Relaxed structures from a DFT study of Se on O's site in LiNbO3 (R3c)

They can include metastable forms and reference structures, such as a clean host or a free molecule. Learned potentials proposed many of the starting structures, and made any amorphous part.

A periodic cell (Li38Nb38O113Se, charge +4), relaxed in r2SCAN with forces of up to 0.15 eV/Å left:
190
Lattice="7.7065 10.3818 4.6279 12.8441 -1.4831 -4.6279 -5.1376 11.8649 -4.6279" pbc="T T T"
O 8.531 8.841 -7.716
O 6.172 10.554 -7.606
O 8.572 11.708 -7.582
Li 7.731 13.435 -7.141
Li 5.079 8.952 -7.025
Li 10.412 8.828 -6.924
Nb 7.884 10.101 -6.524
Nb 10.355 14.932 -6.355
Nb 2.405 10.252 -6.35
Nb 10.258 5.932 -6.215
O 4.125 10.008 -5.459
O 9.271 4.566 -5.353
O 6.814 5.761 -5.354
O 4.416 7.39 -5.363
O 9.576 7.49 -5.369
O 1.486 8.934 -5.381
O 11.836 9.02 -5.356
O 6.697 9.128 -5.381
O -0.918 10.206 -5.352
O 9.358 10.227 -5.35
O 12.166 11.926 -5.353
O 9.344 13.41 -5.43
O 4.04 13.574 -5.376
O 11.943 14.643 -5.381
O 9.549 16.334 -5.355
O 11.824 17.9 -5.381
O 12.144 3.03 -5.343
O 11.935 5.757 -5.347
O 1.984 11.846 -5.328
O 6.835 14.465 -5.338
Li 3.936 11.756 -5.026
Li 10.33 11.784 -4.661
Li 12.763 16.295 -4.654
Li 10.265 2.969 -4.625
Li 2.485 7.367 -4.609
Li 7.724 7.417 -4.589
Li 12.833 7.412 -4.611
Li 0.01 11.841 -4.643
Li 7.647 16.378 -4.635
Se 6.119 11.738 -4.501
Nb 5.026 8.694 -4.089
Nb 8.104 13.52 -3.986
Nb 15.34 17.629 -4.033
Nb 10.243 0.007 -3.906
Nb 7.702 4.441 -3.907
Nb 12.837 4.477 -3.926
Nb -0.025 8.901 -3.9
Nb 10.271 8.902 -3.909
Nb -2.574 13.342 -3.92
Nb 12.816 13.302 -3.936
Nb 2.471 13.445 -3.906
Nb 10.237 17.752 -3.944
O 5.958 10.498 -3.226
O 6.147 13.039 -3.245
O 13.855 3.106 -3.065
O 3.247 6.008 -3.051
O 6.123 7.549 -3.077
O 0.663 10.465 -3.056
O 3.579 12.036 -3.1
O 16.308 13.153 -3.053
O -1.893 14.893 -3.065
O 13.546 14.892 -3.075
O 0.986 16.43 -3.055
O 6.162 16.423 -3.072
O 11.283 16.437 -3.065
O 16.386 16.403 -3.061
O 10.924 19.328 -3.113
O 8.606 -0.19 -2.997
O 5.811 1.52 -3.016
O 10.962 1.522 -3.006
O 3.544 3.084 -3.032
O 8.72 3.09 -3.038
O 6.026 4.25 -3.036
O 11.182 4.261 -3.006
O 8.375 5.989 -3.038
O 13.511 6.011 -3.048
O 11.248 7.536 -3.043
O 0.994 7.56 -3.035
O -1.697 8.695 -3.041
O 8.583 8.717 -3.05
O 13.715 8.737 -3.035
O 3.477 8.762 -3.035
O 16.087 10.441 -3.049
O 10.948 10.453 -3.049
O -1.607 11.993 -3.016
O 8.723 12 -3.048
O 13.822 11.99 -3.036
O 0.836 13.194 -3.035
O 11.156 13.201 -3.047
O 3.276 14.913 -3.026
O 8.537 14.987 -3.003
O 3.449 17.613 -3.042
O 8.579 17.628 -3.028
O 13.75 17.659 -3.018
Li 2.55 10.406 -2.359
Li 7.696 1.484 -2.318
Li -0.001 5.949 -2.289
Li 5.132 5.92 -2.313
Li 10.268 5.93 -2.299
Li 15.392 5.994 -2.332
Li 7.771 10.377 -2.259
Li 12.83 10.381 -2.297
Li -0.033 14.841 -2.296
Li 15.442 14.777 -2.292
Li 5.147 14.901 -2.307
Li 7.618 19.259 -2.323
Li 10.348 14.878 -2.2
Nb 12.894 16.198 -1.674
Nb -0.032 2.976 -1.603
Nb 5.078 2.969 -1.615
Nb 10.272 2.977 -1.617
Nb 2.565 7.424 -1.588
Nb 7.713 7.442 -1.619
Nb 12.815 7.427 -1.595
Nb 17.96 7.41 -1.598
Nb 0.004 11.846 -1.6
Nb 5.054 11.874 -1.575
Nb 10.271 11.873 -1.591
Nb 15.409 11.852 -1.591
Nb 2.576 16.271 -1.628
Nb 7.677 16.361 -1.568
Nb 5.112 20.766 -1.595
O 7 8.974 -0.759
O 4.151 10.481 -0.757
O 6.767 11.694 -0.781
O 4.432 13.429 -0.776
O 6.685 14.931 -0.793
O 4.11 19.385 -0.758
O 1.853 0.058 -0.705
O 4.118 1.594 -0.711
O 1.64 2.77 -0.715
O 6.766 2.787 -0.695
O 4.433 4.508 -0.727
O 9.621 4.506 -0.719
O 1.568 6.064 -0.727
O 6.698 6.056 -0.748
O 11.825 6.062 -0.727
O 4.244 7.243 -0.729
O 9.358 7.233 -0.713
O 14.498 7.209 -0.747
O 17.3 8.94 -0.689
O 1.878 8.971 -0.724
O 12.131 8.972 -0.736
O 9.267 10.516 -0.74
O 14.414 10.499 -0.718
O 19.524 10.511 -0.732
O 1.684 11.696 -0.743
O 11.961 11.703 -0.723
O 17.079 11.678 -0.698
O 9.594 13.416 -0.725
O 14.73 13.409 -0.734
O 1.575 14.949 -0.735
O 11.851 14.948 -0.734
O 9.356 16.141 -0.702
O 4.23 16.155 -0.726
O 1.813 17.838 -0.746
O 6.962 17.862 -0.703
O 1.657 20.58 -0.707
Li 2.531 4.441 -0.058
Li 15.393 8.869 -0.057
Li 7.716 4.482 -0.037
Li 5.128 8.894 0.019
Li 10.248 8.905 0.021
Li 7.688 13.34 -0.017
Li 2.56 13.354 0.046
Li 12.853 13.357 0.022
Li 5.119 17.814 0.029
Nb 5.197 5.947 0.668
Nb 10.266 5.938 0.718
Nb 2.531 10.38 0.723
Nb 7.674 10.398 0.703
Nb 12.791 10.416 0.691
Nb 10.246 14.843 0.727
Nb 5.143 14.851 0.724
O 13.776 8.98 1.548
O 3.467 5.788 1.58
O 5.823 7.473 1.584
O 10.929 7.482 1.589
O 3.558 9.037 1.586
O 8.678 9.049 1.583
O 6.012 10.201 1.594
O 11.146 10.21 1.597
O 8.359 11.936 1.569
O 6.118 13.467 1.567
O 8.585 14.668 1.601
O 5.826 16.373 1.595
Li 7.715 7.439 2.259
Li 5.129 11.864 2.327
Li 10.227 11.866 2.322
Li 7.657 10.399 4.386

A periodic cell (Li16Nb16O47Se, charge +4), relaxed in HSE06 with forces of up to 0.15 eV/Å left:
80
Lattice="-5.1376 -8.8986 0 -10.2753 0 0 -5.1376 -2.9662 -9.2559" pbc="T T T"
Li -10.22 -2.985 -9.216
Nb -17.76 -10.355 -8.644
Nb -15.382 -6.079 -8.644
Nb -12.878 -10.429 -8.506
Nb -10.276 -5.839 -8.536
Li -10.481 -8.534 -8.437
O -12.319 -8.821 -7.7
O -9.202 -7.183 -7.726
O -11.804 -2.807 -7.653
O -14.485 -10.613 -7.606
O -17.362 -8.871 -7.641
O -14.455 -7.251 -7.596
O -11.849 -6.209 -7.595
O -6.748 -6.059 -7.574
O -14.65 -4.514 -7.64
O -9.628 -4.37 -7.622
O -9.222 -10.726 -7.5
O -6.63 -2.722 -7.504
Li -15.418 -8.944 -6.863
Li -12.682 -4.534 -6.949
Li -7.776 -4.331 -6.911
Se -10.069 -9.553 -6.442
Nb -7.63 -7.232 -6.352
Nb -5.035 -3.375 -6.355
Nb -12.861 -7.469 -6.18
Nb -10.307 -2.963 -6.19
O -8.788 -8.904 -5.41
O -16.066 -10.351 -5.296
O -13.883 -8.756 -5.317
O -16.422 -7.665 -5.323
O -8.407 -5.951 -5.291
O -13.447 -5.944 -5.317
O -6.173 -4.364 -5.296
O -11.323 -4.282 -5.327
O -13.844 -3.215 -5.253
O -8.664 -3.221 -5.297
O -11.221 -7.822 -5.226
Li -10.319 -5.904 -4.718
Li -15.391 -6.025 -4.597
Li -12.856 -1.567 -4.564
Li -7.998 -1.528 -4.473
Nb -15.487 -8.916 -3.895
Nb -12.822 -4.466 -3.87
Nb -7.716 -4.437 -3.878
Nb -10.278 -8.786 -3.673
O -6.824 -9.12 -2.998
O -14.818 -7.379 -3.036
O -11.832 -5.795 -3.004
O -6.753 -5.767 -2.983
O -4.205 -4.696 -3.008
O -9.386 -4.647 -2.968
O -12.222 -2.936 -2.988
O -7.101 -2.914 -3.032
O -9.298 -1.292 -2.985
O -4.187 -1.319 -3.029
O -11.937 -9.127 -2.95
O -9.543 -7.334 -2.906
Li -12.896 -7.408 -2.386
Li -10.298 -2.906 -2.43
Li -5.128 -2.977 -2.31
Li -7.649 -7.422 -2.227
Nb -5.147 -5.939 -1.687
Nb -10.219 -5.837 -1.612
Nb -2.55 -1.488 -1.559
Nb -7.744 -1.476 -1.546
O -8.317 -8.839 -0.668
O -11.266 -7.26 -0.729
O -5.741 -4.445 -0.672
O -8.741 -2.854 -0.687
O -3.605 -2.765 -0.729
O -11.214 -1.685 -0.659
O -6.107 -1.698 -0.673
O -13.505 -8.889 -0.649
O -6.146 -7.179 -0.631
O -13.869 -6.204 -0.615
O -8.698 -6.126 -0.647
O -11.014 -4.409 -0.646
Li -15.43 -8.853 -0.191
Li -2.733 -4.455 -0.11
Li -7.651 -4.471 -0.006

A periodic cell (Li16Nb16O47Se, charge +3, net moment 1 μB), relaxed in HSE06:
80
Lattice="-5.1376 -8.8986 0 -10.2753 0 0 -5.1376 -2.9662 -9.2559" pbc="T T T"
Nb -12.943 -10.594 -8.72
Nb -17.936 -10.362 -8.573
Nb -15.414 -6.079 -8.601
Nb -10.26 -5.926 -8.575
O -6.686 -2.905 -7.762
O -9.309 -10.665 -7.694
O -14.355 -7.295 -7.681
O -9.185 -7.211 -7.721
O -11.885 -6.31 -7.657
O -14.577 -4.515 -7.742
O -9.691 -4.422 -7.675
O -11.81 -2.806 -7.698
O -14.432 -10.598 -7.625
O -17.346 -8.877 -7.628
O -6.705 -6.141 -7.621
O -11.948 -9.181 -7.259
Li -9.987 -8.87 -7.25
Li -12.62 -4.55 -7.082
Li -15.38 -8.917 -6.909
Li -7.75 -4.468 -6.941
Nb -4.87 -3.272 -6.466
Nb -7.729 -7.4 -6.228
Nb -10.349 -2.953 -6.234
Nb -12.873 -7.337 -6.146
Se -11.716 -10.289 -5.889
O -8.829 -8.704 -5.399
O -11.343 -4.294 -5.377
O -6.09 -4.174 -5.378
O -16.037 -10.34 -5.318
O -13.932 -8.636 -5.318
O -16.399 -7.614 -5.303
O -8.324 -5.88 -5.344
O -13.528 -5.832 -5.323
O -8.732 -3.279 -5.347
O -13.746 -3.113 -5.315
O -11.271 -7.568 -5.197
Li -7.764 -10.321 -4.691
Li -10.267 -5.827 -4.677
Li -5.171 -5.893 -4.572
Li -8.339 -1.64 -4.437
Nb -15.482 -8.804 -3.885
Nb -12.819 -4.454 -3.881
Nb -7.71 -4.43 -3.927
Nb -10.213 -8.739 -3.812
O -6.669 -5.706 -3.055
O -7.129 -2.84 -3.124
O -4.161 -1.297 -3.109
O -11.845 -9.074 -2.993
O -6.837 -9.061 -3.007
O -14.795 -7.324 -3.004
O -11.809 -5.729 -3
O -9.315 -4.659 -2.991
O -4.175 -4.638 -3.014
O -12.167 -2.899 -3.014
O -9.352 -1.231 -2.976
O -9.516 -7.301 -2.931
Li -7.597 -7.343 -2.391
Li -10.217 -2.935 -2.352
Li -5.164 -2.929 -2.408
Li -12.842 -7.407 -2.341
Nb -2.522 -1.57 -1.671
Nb -10.221 -5.911 -1.565
Nb -5.128 -5.895 -1.587
Nb -7.714 -1.458 -1.615
O -13.449 -8.822 -0.752
O -8.736 -2.79 -0.774
O -3.593 -2.778 -0.756
O -8.419 -8.874 -0.723
O -11.241 -7.216 -0.716
O -6.183 -7.201 -0.721
O -13.788 -6.129 -0.674
O -10.938 -4.389 -0.705
O -5.791 -4.395 -0.727
O -11.248 -1.684 -0.692
O -6.108 -1.728 -0.7
O -8.619 -6.085 -0.593
Li -15.382 -8.858 -0.194
Li -7.683 -4.331 -0.103
Li -2.621 -4.444 -0.014
Li -5.232 -0.066 -0.027

A periodic cell (Li16Nb16O47Se, charge +2), relaxed in HSE06:
80
Lattice="-5.1376 -8.8986 0 -10.2753 0 0 -5.1376 -2.9662 -9.2559" pbc="T T T"
Nb -12.866 -10.619 -8.651
Nb -17.954 -10.368 -8.562
Nb -15.409 -6.089 -8.616
Nb -10.26 -5.932 -8.577
O -6.67 -2.99 -7.867
O -14.605 -4.507 -7.78
O -9.311 -10.668 -7.697
O -14.35 -7.302 -7.695
O -9.192 -7.216 -7.723
O -11.894 -6.308 -7.674
O -6.712 -6.145 -7.651
O -9.688 -4.43 -7.674
O -11.81 -2.809 -7.703
O -14.415 -10.619 -7.621
O -17.344 -8.879 -7.63
O -11.91 -9.225 -7.175
Li -9.975 -8.885 -7.195
Li -12.657 -4.539 -7.069
Li -15.362 -8.923 -6.929
Li -7.749 -4.483 -6.95
Nb -4.949 -3.299 -6.457
Nb -7.715 -7.391 -6.227
Nb -10.343 -2.952 -6.242
Nb -12.85 -7.342 -6.144
Se -11.544 -10.229 -5.688
O -8.787 -8.67 -5.387
O -11.361 -4.281 -5.384
O -6.105 -4.276 -5.388
O -16.04 -10.335 -5.332
O -13.924 -8.638 -5.319
O -16.377 -7.602 -5.309
O -8.326 -5.871 -5.349
O -13.544 -5.835 -5.34
O -8.743 -3.289 -5.344
O -13.798 -3.128 -5.335
O -11.266 -7.442 -5.183
Li -7.79 -10.333 -4.701
Li -5.167 -5.909 -4.573
Li -10.257 -5.805 -4.65
Li -8.321 -1.645 -4.489
Nb -15.473 -8.807 -3.896
Nb -12.832 -4.453 -3.893
Nb -7.713 -4.433 -3.922
Nb -10.264 -8.74 -3.829
O -7.104 -2.838 -3.133
O -4.186 -1.275 -3.114
O -6.829 -9.059 -3.018
O -14.797 -7.329 -3.002
O -9.531 -7.256 -2.97
O -11.834 -5.705 -2.992
O -6.689 -5.718 -3.036
O -9.318 -4.631 -2.996
O -4.201 -4.643 -3.023
O -12.208 -2.884 -3.049
O -9.336 -1.24 -3.001
O -11.85 -9.013 -2.924
Li -7.627 -7.358 -2.361
Li -10.252 -2.934 -2.357
Li -5.159 -2.928 -2.403
Li -12.847 -7.374 -2.306
Nb -2.543 -1.54 -1.672
Nb -10.191 -5.942 -1.564
Nb -5.128 -5.891 -1.592
Nb -7.716 -1.452 -1.615
O -8.726 -2.797 -0.785
O -3.604 -2.777 -0.766
O -8.398 -8.861 -0.737
O -13.47 -8.833 -0.742
O -11.244 -7.216 -0.712
O -6.171 -7.192 -0.704
O -13.784 -6.127 -0.686
O -10.925 -4.395 -0.721
O -5.795 -4.392 -0.732
O -11.247 -1.713 -0.747
O -6.11 -1.72 -0.699
O -8.613 -6.091 -0.593
Li -15.402 -8.893 -0.168
Li -7.69 -4.336 -0.103
Li -2.603 -4.443 -0.026
Li -5.206 -0.045 -0.028

A periodic cell (Li16Nb16O47Se, charge +1, net moment 1 μB), relaxed in HSE06 with forces of up to 0.49 eV/Å left:
80
Lattice="-5.1376 -8.8986 0 -10.2753 0 0 -5.1376 -2.9662 -9.2559" pbc="T T T"
Nb -17.978 -10.377 -8.551
Nb -15.44 -6.073 -8.632
Nb -10.268 -5.924 -8.575
Nb -12.806 -10.429 -8.53
O -14.619 -4.492 -7.817
O -6.659 -2.909 -7.806
O -9.328 -10.637 -7.672
O -14.401 -7.276 -7.696
O -9.232 -7.235 -7.697
O -11.892 -6.215 -7.672
O -6.742 -6.141 -7.667
O -9.662 -4.421 -7.683
O -11.83 -2.813 -7.69
O -14.442 -10.625 -7.642
O -17.351 -8.877 -7.637
O -12.144 -8.928 -7.593
Li -10.148 -8.876 -7.184
Li -12.687 -4.546 -7.025
Li -7.743 -4.451 -6.975
Li -15.382 -8.915 -6.937
Nb -4.95 -3.329 -6.459
Nb -10.332 -2.969 -6.265
Nb -12.831 -7.4 -6.192
Nb -7.738 -7.413 -6.228
Se -11.406 -10.367 -5.385
O -13.502 -5.874 -5.373
O -11.324 -4.293 -5.377
O -6.087 -4.348 -5.411
O -8.709 -3.291 -5.377
O -13.764 -3.173 -5.368
O -16.018 -10.356 -5.331
O -13.924 -8.664 -5.347
O -8.756 -8.689 -5.338
O -16.378 -7.617 -5.326
O -8.34 -5.887 -5.349
O -11.24 -7.533 -5.236
Li -7.762 -10.371 -4.652
Li -10.269 -5.852 -4.657
Li -15.399 -5.94 -4.604
Li -8.382 -1.61 -4.59
Nb -15.477 -8.808 -3.906
Nb -7.724 -4.452 -3.92
Nb -12.821 -4.45 -3.904
Nb -10.225 -8.746 -3.763
O -12.223 -2.905 -3.053
O -7.093 -2.871 -3.105
O -6.814 -9.075 -3.029
O -14.783 -7.331 -3.027
O -9.509 -7.207 -2.991
O -11.83 -5.738 -3.016
O -6.698 -5.729 -3.035
O -4.2 -4.654 -3.042
O -9.329 -4.599 -3.014
O -4.15 -1.275 -3.04
O -9.305 -1.235 -3.02
O -11.813 -8.977 -2.86
Li -10.285 -2.909 -2.363
Li -5.134 -2.942 -2.385
Li -12.853 -7.37 -2.298
Li -7.637 -7.373 -2.268
Nb -10.22 -5.938 -1.582
Nb -5.133 -5.898 -1.606
Nb -7.716 -1.47 -1.603
Nb -2.571 -1.472 -1.599
O -8.703 -2.815 -0.782
O -11.215 -1.7 -0.753
O -13.478 -8.847 -0.725
O -8.357 -8.844 -0.737
O -11.249 -7.206 -0.7
O -6.151 -7.218 -0.749
O -13.784 -6.139 -0.696
O -8.632 -6.107 -0.651
O -10.943 -4.38 -0.744
O -5.783 -4.398 -0.73
O -3.582 -2.792 -0.74
O -6.09 -1.714 -0.709
Li -15.426 -8.897 -0.147
Li -10.273 -8.901 -0.017
Li -7.677 -4.416 -0.008
Li -2.613 -4.444 -0.032

A periodic cell (Li16Nb16O47Se), relaxed in HSE06 with forces of up to 0.25 eV/Å left:
80
Lattice="-5.1376 -8.8986 0 -10.2753 0 0 -5.1376 -2.9662 -9.2559" pbc="T T T"
Li -12.811 -7.437 -9.236
Nb -17.951 -10.385 -8.553
Nb -15.435 -6.044 -8.597
Nb -12.815 -10.41 -8.535
Nb -10.267 -5.93 -8.549
O -14.676 -4.465 -7.788
O -6.679 -2.89 -7.801
O -9.288 -10.669 -7.714
O -12.227 -8.816 -7.742
O -14.432 -7.26 -7.658
O -9.256 -7.262 -7.677
O -11.893 -6.169 -7.66
O -6.767 -6.144 -7.671
O -9.636 -4.426 -7.668
O -11.805 -2.819 -7.684
O -14.449 -10.609 -7.638
O -17.338 -8.872 -7.639
Li -10.188 -8.933 -7.198
Li -12.729 -4.518 -6.992
Li -7.727 -4.465 -6.97
Li -15.384 -8.904 -6.924
Nb -5.009 -3.274 -6.363
Nb -12.8 -7.421 -6.185
Nb -7.734 -7.425 -6.216
Nb -10.3 -2.966 -6.245
Se -11.302 -10.285 -5.468
O -13.496 -5.873 -5.381
O -6.103 -4.415 -5.393
O -11.3 -4.282 -5.359
O -8.682 -3.265 -5.36
O -13.745 -3.182 -5.368
O -16.026 -10.356 -5.326
O -13.905 -8.671 -5.327
O -8.703 -8.696 -5.296
O -16.366 -7.625 -5.321
O -8.35 -5.897 -5.35
O -11.236 -7.465 -5.229
Li -15.385 -5.971 -4.62
Li -10.247 -5.86 -4.633
Li -2.605 -1.491 -4.642
Li -8.223 -1.602 -4.531
Nb -15.453 -8.834 -3.901
Nb -12.823 -4.459 -3.905
Nb -7.701 -4.463 -3.916
Nb -10.238 -8.811 -3.768
O -6.794 -9.082 -3.02
O -14.769 -7.345 -3.025
O -9.539 -7.232 -3.019
O -6.7 -5.755 -3.02
O -11.843 -5.749 -3.01
O -4.202 -4.654 -3.046
O -9.336 -4.618 -3.032
O -12.219 -2.918 -3.045
O -7.114 -2.924 -3.038
O -9.293 -1.261 -3.01
O -4.126 -1.289 -2.999
O -11.831 -9.012 -2.865
Li -5.137 -2.948 -2.383
Li -12.849 -7.394 -2.288
Li -7.662 -7.385 -2.278
Li -10.28 -2.934 -2.348
Nb -10.23 -5.931 -1.6
Nb -5.124 -5.908 -1.6
Nb -7.705 -1.492 -1.582
Nb -2.562 -1.479 -1.583
O -11.198 -1.7 -0.754
O -13.467 -8.86 -0.725
O -8.352 -8.845 -0.731
O -11.242 -7.224 -0.716
O -6.128 -7.225 -0.737
O -13.768 -6.138 -0.703
O -8.632 -6.135 -0.704
O -10.926 -4.385 -0.742
O -5.762 -4.401 -0.727
O -8.692 -2.822 -0.74
O -3.56 -2.797 -0.715
O -6.069 -1.715 -0.698
Li -15.404 -8.907 -0.074
Li -2.591 -4.451 -0.008
Li -5.128 -0.004 -0.006

A periodic cell (Li16Nb16O47Se, charge -1, net moment 1 μB), relaxed in HSE06 with forces of up to 0.32 eV/Å left:
80
Lattice="-5.1376 -8.8986 0 -10.2753 0 0 -5.1376 -2.9662 -9.2559" pbc="T T T"
Li -12.816 -7.421 -9.241
Nb -17.942 -10.422 -8.609
Nb -15.404 -6.071 -8.641
Nb -10.272 -5.928 -8.551
Nb -12.825 -10.4 -8.544
O -6.694 -2.876 -7.81
O -9.302 -10.671 -7.69
O -12.214 -8.818 -7.738
O -14.417 -7.283 -7.669
O -9.278 -7.269 -7.68
O -11.9 -6.162 -7.663
O -6.776 -6.167 -7.65
O -14.741 -4.488 -7.717
O -9.627 -4.43 -7.669
O -11.809 -2.841 -7.691
O -14.457 -10.606 -7.643
O -17.379 -8.904 -7.607
Li -10.18 -8.962 -7.173
Li -12.766 -4.532 -6.993
Li -7.692 -4.469 -6.976
Li -15.399 -8.909 -6.934
Nb -4.97 -3.214 -6.392
Nb -7.702 -7.413 -6.278
Nb -10.321 -2.975 -6.26
Nb -12.805 -7.416 -6.185
Se -11.377 -10.29 -5.441
O -13.506 -5.873 -5.382
O -11.304 -4.293 -5.361
O -6.116 -4.347 -5.36
O -8.703 -3.276 -5.37
O -13.726 -3.171 -5.354
O -16.02 -10.361 -5.329
O -13.918 -8.665 -5.328
O -8.726 -8.669 -5.276
O -16.362 -7.628 -5.323
O -8.354 -5.904 -5.339
O -11.245 -7.439 -5.231
Li -15.395 -5.94 -4.657
Li -7.731 -10.363 -4.648
Li -10.236 -5.862 -4.625
Li -8.294 -1.635 -4.541
Nb -7.678 -4.504 -3.978
Nb -15.459 -8.814 -3.902
Nb -12.829 -4.452 -3.91
Nb -10.195 -8.829 -3.814
O -6.798 -9.08 -3.023
O -14.759 -7.337 -3.025
O -9.568 -7.26 -2.988
O -6.687 -5.768 -3.022
O -11.859 -5.75 -3.02
O -9.349 -4.629 -3.019
O -4.206 -4.644 -3.044
O -12.208 -2.918 -3.042
O -7.167 -2.935 -2.991
O -4.116 -1.311 -3.007
O -9.303 -1.249 -3.017
O -11.808 -9.005 -2.838
Li -5.166 -2.956 -2.394
Li -10.259 -2.933 -2.35
Li -12.822 -7.4 -2.292
Li -7.68 -7.385 -2.282
Nb -10.205 -5.899 -1.649
Nb -5.133 -5.91 -1.603
Nb -7.661 -1.486 -1.638
Nb -2.566 -1.484 -1.582
O -13.479 -8.852 -0.71
O -8.363 -8.845 -0.741
O -11.262 -7.179 -0.684
O -6.129 -7.23 -0.741
O -13.783 -6.129 -0.7
O -8.622 -6.129 -0.708
O -10.96 -4.386 -0.738
O -5.772 -4.399 -0.728
O -8.716 -2.768 -0.692
O -3.554 -2.804 -0.708
O -11.208 -1.688 -0.749
O -6.052 -1.724 -0.701
Li -10.258 -0.021 -0.067
Li -10.273 -8.885 -0.043
Li -2.581 -4.457 -0.004

A periodic cell (Li16Nb16O47Se, charge +4), relaxed in DD-RSH-CAM with forces of up to 0.21 eV/Å left:
80
Lattice="-5.1376 -8.8986 0 -10.2753 0 0 -5.1376 -2.9662 -9.2559" pbc="T T T"
Li -10.204 -2.984 -9.206
Nb -17.75 -10.352 -8.654
Nb -15.371 -6.081 -8.644
Nb -12.87 -10.42 -8.506
Nb -10.274 -5.835 -8.537
Li -10.522 -8.49 -8.405
O -12.337 -8.817 -7.706
O -9.193 -7.163 -7.736
O -11.778 -2.785 -7.661
O -14.458 -10.634 -7.602
O -17.377 -8.876 -7.645
O -14.445 -7.235 -7.606
O -11.829 -6.221 -7.589
O -6.735 -6.08 -7.57
O -14.675 -4.516 -7.641
O -9.642 -4.373 -7.624
O -9.183 -10.75 -7.469
O -6.618 -2.698 -7.505
Li -12.674 -4.545 -6.952
Li -15.404 -8.947 -6.855
Li -7.789 -4.322 -6.91
Se -10.031 -9.577 -6.465
Nb -7.621 -7.234 -6.361
Nb -5.046 -3.394 -6.356
Nb -12.855 -7.472 -6.179
Nb -10.312 -2.963 -6.194
O -8.802 -8.905 -5.422
O -16.041 -10.354 -5.293
O -13.891 -8.738 -5.319
O -16.432 -7.684 -5.324
O -13.426 -5.954 -5.313
O -8.388 -5.966 -5.291
O -6.19 -4.358 -5.295
O -11.335 -4.262 -5.331
O -8.684 -3.247 -5.298
O -11.238 -7.832 -5.219
O -13.87 -3.246 -5.245
Li -10.307 -5.877 -4.731
Li -15.387 -6.035 -4.578
Li -12.863 -1.577 -4.556
Li -8.05 -1.545 -4.471
Nb -15.49 -8.907 -3.897
Nb -12.827 -4.469 -3.873
Nb -7.71 -4.441 -3.879
Nb -10.287 -8.776 -3.673
O -6.809 -9.135 -2.994
O -14.845 -7.378 -3.03
O -11.825 -5.771 -3.003
O -6.744 -5.743 -2.972
O -9.374 -4.663 -2.967
O -4.188 -4.722 -2.993
O -12.248 -2.936 -2.997
O -7.128 -2.916 -3.038
O -9.293 -1.271 -2.99
O -4.184 -1.291 -3.033
O -11.921 -9.126 -2.93
O -9.561 -7.337 -2.903
Li -10.306 -2.896 -2.451
Li -12.899 -7.398 -2.402
Li -5.117 -2.968 -2.31
Li -7.653 -7.422 -2.227
Nb -5.148 -5.937 -1.67
Nb -10.211 -5.836 -1.617
Nb -2.552 -1.484 -1.559
Nb -7.741 -1.468 -1.546
O -8.295 -8.841 -0.664
O -11.273 -7.237 -0.725
O -8.703 -6.141 -0.654
O -5.729 -4.45 -0.663
O -8.748 -2.83 -0.683
O -3.621 -2.747 -0.738
O -11.232 -1.704 -0.669
O -6.123 -1.717 -0.67
O -13.491 -8.892 -0.648
O -6.148 -7.17 -0.627
O -13.877 -6.216 -0.609
O -10.985 -4.415 -0.643
Li -15.433 -8.864 -0.23
Li -2.746 -4.448 -0.118
Li -7.648 -4.475 0.001

A periodic cell (Li16Nb16O47Se, charge +3, net moment 1 μB), relaxed in DD-RSH-CAM with forces of up to 0.14 eV/Å left:
80
Lattice="-5.1376 -8.8986 0 -10.2753 0 0 -5.1376 -2.9662 -9.2559" pbc="T T T"
Nb -12.946 -10.59 -8.728
Nb -17.938 -10.365 -8.571
Nb -15.411 -6.081 -8.598
Nb -10.262 -5.93 -8.573
O -6.684 -2.888 -7.764
O -9.297 -10.679 -7.691
O -14.345 -7.275 -7.68
O -9.182 -7.197 -7.72
O -11.875 -6.314 -7.652
O -14.6 -4.518 -7.732
O -9.712 -4.428 -7.674
O -11.802 -2.787 -7.695
O -14.416 -10.615 -7.629
O -17.371 -8.883 -7.626
O -6.689 -6.162 -7.621
O -11.955 -9.18 -7.26
Li -9.982 -8.87 -7.26
Li -12.618 -4.547 -7.091
Li -15.376 -8.917 -6.915
Li -7.749 -4.47 -6.946
Nb -4.874 -3.273 -6.462
Nb -7.729 -7.401 -6.227
Nb -10.345 -2.957 -6.234
Nb -12.869 -7.333 -6.141
Se -11.726 -10.288 -5.911
O -8.835 -8.68 -5.392
O -11.351 -4.274 -5.375
O -6.093 -4.159 -5.38
O -16.01 -10.346 -5.321
O -13.938 -8.611 -5.322
O -16.415 -7.638 -5.299
O -8.302 -5.882 -5.344
O -13.507 -5.835 -5.316
O -8.746 -3.297 -5.342
O -13.76 -3.129 -5.311
O -11.284 -7.574 -5.188
Li -7.767 -10.322 -4.697
Li -10.266 -5.818 -4.685
Li -5.172 -5.897 -4.572
Li -8.345 -1.654 -4.443
Nb -15.478 -8.807 -3.888
Nb -12.819 -4.452 -3.879
Nb -7.711 -4.43 -3.927
Nb -10.217 -8.732 -3.806
O -6.662 -5.688 -3.055
O -7.149 -2.848 -3.119
O -4.152 -1.272 -3.105
O -11.828 -9.083 -2.979
O -6.816 -9.078 -3.004
O -14.819 -7.329 -3.002
O -11.8 -5.707 -2.998
O -9.3 -4.673 -2.987
O -4.16 -4.655 -3.009
O -12.19 -2.901 -3.009
O -9.336 -1.218 -2.985
O -9.535 -7.302 -2.924
Li -7.593 -7.346 -2.41
Li -10.213 -2.931 -2.357
Li -5.159 -2.926 -2.412
Li -12.844 -7.408 -2.343
Nb -2.521 -1.572 -1.669
Nb -10.226 -5.91 -1.565
Nb -5.13 -5.896 -1.587
Nb -7.713 -1.458 -1.615
O -8.741 -2.77 -0.77
O -3.599 -2.757 -0.752
O -8.398 -8.873 -0.72
O -13.432 -8.829 -0.749
O -11.25 -7.195 -0.712
O -6.191 -7.185 -0.724
O -13.805 -6.146 -0.672
O -10.914 -4.391 -0.699
O -5.771 -4.4 -0.722
O -11.259 -1.698 -0.694
O -6.122 -1.744 -0.695
O -8.632 -6.1 -0.595
Li -15.38 -8.857 -0.205
Li -7.682 -4.325 -0.114
Li -2.626 -4.448 -0.018
Li -5.237 -0.072 -0.033
